1. YB6 (Pm-3m): HSEsol K0 185 GPa; vs measured: bulk modulus = 165.9 GPa (cubic CaB6-type, 300 K, synchrotron X-ray diffraction in diamond anvil cell)
2. rock-salt muriate of potash (Fm3̄m, cubic): rev-vdW-DF2 C33 47.8 GPa, C44 6.3 GPa, C66 6.3 GPa; vs measured: C44 = 6.35 GPa (single crystal, 300 K)
3. pyrite ferrous disulfide (Pa3̄, cubic): B3LYP computed band gap 3.29 eV
4. rutile MnF2 (P42/mnm): rev-vdW-DF2 unit cell dimension a 4.888 Å, cell length c 3.307 Å; vs measured: a = 4.873, c = 3.31 Å (tetragonal, distorted rutile)
5. Ba2CoWO6 (Fm-3m): r2SCANh Co spin moment 2.65 μ_B; vs measured: ordered moment = 2 μB (cubic double perovskite, rock-salt ordered, powder, for Co, 2 K, neutron diffraction)
6. yttrium gallium garnet (YGG): r2SCAN+D3 C33 294 GPa, C44 94.6 GPa, C66 94.6 GPa; vs measured: C44 = 95.52 GPa (garnet, single crystal)
7. rock-salt manganous oxide, r2SCAN+U relaxed structure: G0W0 from HSE06 computed minimum direct band gap 4.24 eV
8. kyawthuite (BiSbO4) (C2/c): r2SCAN+D3 (remark: the highest of several in any direction) LO phonon frequency at Γ 756 1/cm
9. ScOs₂ (P6₃/mmc, hexagonal): HSE06+D3 unit cell dimension a 5.091 Å, cell length c 8.485 Å; vs measured: a = 5.179, c = 8.484 Å (C14)
10. B2 ruthenium monoaluminide (Pm3̄m, cubic), structure relaxed at the r²SCAN level: RPA cohesive energy E_coh 5.55 eV per atom
11. aluminium antimonide (F4̄3m, cubic): PBE total (electronic + ionic) dielectric constant 13.4; vs measured: static permittivity = 11 (300 K)
12. lead(II) chromate (P2₁/c, monoclinic), structure relaxed at the r²SCAN level: DD-r2SCANH with spin-orbit coupling computed minimum direct band gap 3.43 eV; vs measured: band gap = 2.3 eV (monazite, monoclinic P21/n, optical absorption)